* wurtzite gallium mononitride in P6_3mc: PBE+D3(BJ) volume 12 Å³/atom [lab value: volume = 11.52 Å³/atom (diffraction)]
* K5NaSe3 in P-62m: PBE electron effective mass 0.27 m_e
* ZnGeN2 in R3m: LDA elastic constant C44 75.34 GPa
* Sc2InGaS6 in R3: MS2 calculated band gap 2.0 eV